When MgAgInSe2S (P1) is calculated with MACE-MPA-0 (machine-learned potential), the volume is 27.1 A^3/atom. When Pb2TeS (P4/mmm) is calculated with r2SCAN meta-GGA, the volume is 31.1 A^3/atom. When PtSSe (R-3m) (25% unlike-species pairs, R-3m ordering) is calculated with r²SCAN+D3(BJ), the volume is 20.2 A^3/atom. When C10H7F2N3O (P-1) (P = 0.5 GPa) is calculated with r²SCAN+rVV10, the volume is 9.4 A^3/atom. In the lab, C10H7F2N3O (P-1) at ambient pressure shows a volume of 10.66 Å³/atom (294 K, diffraction). When SnMoSe4 (C2/m) is calculated with DFT-LDA, the volume is 22.8 A^3/atom. We ran HISS on ZnIn2SnN4 (Pm) and found that its volume is 14.2 A^3/atom. We ran rVV10 on S (I4/mmm) and found that its volume is 23.1 A^3/atom. In the lab, S (Fddd) shows a volume of 25.52 Å³/atom (diffraction). We ran HSE06 hybrid DFT on Au2Pb5 (R-3m) and found that its volume is 29.2 A^3/atom. We ran SevenNet-0+D3(BJ) (machine-learned potential) on C22H12S2 (P21) (P = 6 GPa) and found that its volume is 8.1 A^3/atom. In experiments on C22H12S2 (P21) at ambient pressure, the volume is 10.66 Å³/atom (293 K, diffraction). We ran DFT (PBEsol) on Sc6Ru4FeCo (P4/mmm) and found that its volume is 15.6 A^3/atom. We ran DFT (PBEsol) on Y2CuAgSe4 (Pm) (biaxial ε_∥ = +2.4%, (001) plane) and found that its volume is 24.3 A^3/atom. When SnPTe3 (P21/m) is calculated with PET-MAD-S 1.6 (machine-learned potential), the volume is 31.0 A^3/atom. When Zn4S3Te (R3m) (P = 2 GPa) is calculated with HSE06 hybrid DFT, the volume is 21.5 A^3/atom. When NiCuAl4 (C2/m) is calculated with r2SCAN meta-GGA, the volume is 13.6 A^3/atom. When CsScS2 (P63/mmc) (at 1.5 GPa) is calculated with r²SCAN+SOC, the volume is 25.2 A^3/atom. When KInO2 (R-3m) is calculated with ωB97X, the volume is 16.9 A^3/atom.